Computed values

With rev-vdW-DF2, we obtain for 4H-tin(IV) sulfide (-1% biaxial strain in the (0001) plane) a lowest optical phonon at the zone centre (negative if imaginary) of 28.04 cm⁻¹, a mean lattice thermal conductivity at 300 K of 9.908 W/(m K), a lattice thermal conductivity across the c axis at 300 K of 14.02 W/(m K), a lattice thermal conductivity along the c axis at 300 K of 1.684 W/(m K) and a mean lattice thermal conductivity at 300 K with a single isotope of each element of 10.15 W/(m K). Experiment gives SnS2 (P-3m1) a thermal conductivity of 3.45 W/(m K) (nanostructure, 16 nm, in the basal plane, 295 K, microfabricated thermoelectric measurement platform).

With r2SCAN+D3(BJ)-ATM, we obtain for Sn2CdCaP4 [I-4] a lowest optical phonon at the zone centre (negative if imaginary) of 61.73 cm⁻¹.

Calculations on CuPdCo [Imm2] with MACE-MPA-0 (machine-learned potential) yield a lowest optical phonon at the zone centre (negative if imaginary) of 127.8 cm⁻¹.

With PET-OMAD-S (machine-learned potential), we obtain for Ir4Sb4TeSe3 [R3] a lowest optical phonon at the zone centre (negative if imaginary) of 89.17 cm⁻¹.

With PBEsol, we obtain for Zn4Au2Rh [I4/mmm] a lowest optical phonon at the zone centre (negative if imaginary) of 46.32 cm⁻¹, a resistivity from phonons at 300 K (in the basal plane) of 27.69 μΩ cm, a resistivity from phonons at 300 K (along c) of 8.914 μΩ cm, an electron-phonon coupling constant λ of 0.324 and an electrons' mean free path at 300 K of 11.96 nm.

With r2SCAN, we obtain for Zn4HgSSe4 [R3m] a lowest optical phonon at the zone centre (negative if imaginary) of 21.85 cm⁻¹.

Calculations on Pb2TeBr2 [R-3m] (on the lattice of Pb2TeI2) with vdW-DF3-opt2 yield a lowest optical phonon at the zone centre (negative if imaginary) of 37.08 cm⁻¹.

Calculations on red zinc diphosphide (+3% shear strain between [001] and [100]) with r2SCAN yield a lowest optical phonon at the zone centre (negative if imaginary) of 60.01 cm⁻¹, a mean electronic relative permittivity of 9.031 and a long-wavelength refractive index (mean over directions) of 3.005. Measurements on unstrained ZnP2 (P41212) find a refractive index of 3.115 (single crystal, at 632.8 nm, along c, 293 K).

With r2SCAN, we obtain for SnAu4Pd [C2/m] (+1.5% biaxial strain in the (010) plane) a lowest optical phonon at the zone centre (negative if imaginary) of 31.01 cm⁻¹.

Calculations on ZnAgCu2 [P4mm] with PET-MAD-S 1.6 (machine-learned potential) yield a lowest optical phonon at the zone centre (negative if imaginary) of 95.48 cm⁻¹.

Calculations on Ti2TaPd3Ge3 [Amm2] with PET-OMAD-S (machine-learned potential) yield a lowest optical phonon at the zone centre (negative if imaginary) of 87.19 cm⁻¹.

Calculations on Pt10RhIr [I4/mmm] (at 3 GPa) with r2SCAN yield a lowest optical phonon at the zone centre (negative if imaginary) of 50.06 cm⁻¹.

With rVV10, we obtain for Tl3TeCl [C2/m] a lowest optical phonon at the zone centre (negative if imaginary) of 14.60 cm⁻¹.

With r2SCAN, we obtain for Y4MgSe7 [Cm] (+1% uniaxial strain along [010]) (remark: doubtful: this method may have relaxed the cell to another structure than the given one) a lowest optical phonon at the zone centre (negative if imaginary) of 27.72 cm⁻¹ and a mean electronic relative permittivity of 7.159.

Calculations on InCu4Ca [F-43m] (-1.5% uniaxial strain along [001]) with r2SCAN yield a lowest optical phonon at the zone centre (negative if imaginary) of 104.1 cm⁻¹.

Calculations on ZnSr2O2Br2 [C2/m] with r2SCAN yield a lowest optical phonon at the zone centre (negative if imaginary) of 61.14 cm⁻¹, a mean electronic relative permittivity of 3.500 and a long-wavelength refractive index (mean over directions) of 1.871.